formula	space group	case	functional	volume [Å³/atom]	lab value
BePtTa₄	P4/nbm, no. 125	-	GGA-PBE	16	-
tellurium dioxide	P3̄, no. 147	-	r2SCAN+rVV10	14	TeO2 (P41212): volume = 14.70 Å³/atom (diffraction)
L12 La3In	Pm-3m	-	r²SCAN	33	volume = 32.88 Å³/atom (diffraction)
RbSbB2O6	Cc	-	GGA-PBE	13	volume = 12.67 Å³/atom (293 K, diffraction)
AsN3S20Cl4	P1	-	r2SCAN+D4	28	-
BiCa₂F₇	I4/mmm, no. 139	-	HSE	13	-
Ti₃Fe₄NiO₁₂	P1̄, no. 2	-	r2SCAN+U	10	-
Mg₂SrAs₂	I4/mmm, no. 139	-	GGA-PBE	25	-
GaCo₇	P6̄m2, no. 187	-	r²SCAN	11	-
Nb₂TiMgPb₄O₁₂	Pmm2, no. 25	-	r²SCAN	13	-
Nb₃Bi₂Ba₂O₁₂	I4/mmm, no. 139	-	r²SCAN	14	-
Mn₂V	I4/mmm, no. 139	-	r²SCAN	14	-
lithium beryllium phosphate	R3, no. 146	-	r²SCAN	10	-
germanium ditelluride	P4₂/nmc, no. 137	-	r2SCAN+rVV10	32	-
V₂SnTi₃S₄	P6̄m2, no. 187	nonmagnetic calculation	GGA-PBE	15	-
CuMg₂Sc	Cmcm, no. 63	-	r²SCAN	20	-
LuNiO3	Pnma	-	r²SCAN	10	LuNiO3 (P21/c): volume = 10.31 Å³/atom (diffraction)
sodium dihydrogen phosphate	Cc, no. 9	-	r2SCAN+rVV10	10	NaH2PO4 (P21/c): volume = 10.51 Å³/atom (diffraction)
TlTaO3	R-3	-	GGA-PBE	21	-
SnBi₄Te₇	P3̄m1, no. 164	-	vdW-DF-cx	33	-
L12 Zn₃Nb	-	-	r²SCAN	15	volume = 15.22 Å³/atom (diffraction)
NaB5C	P4mm	-	GGA-PBE	10	-
Ni₃ZnMg₂O₆	C2/m, no. 12	-	r²SCAN	9	-
Ni₃Mn₂Ge	P6₃/mmc, no. 194	-	r2SCAN+rVV10	12	-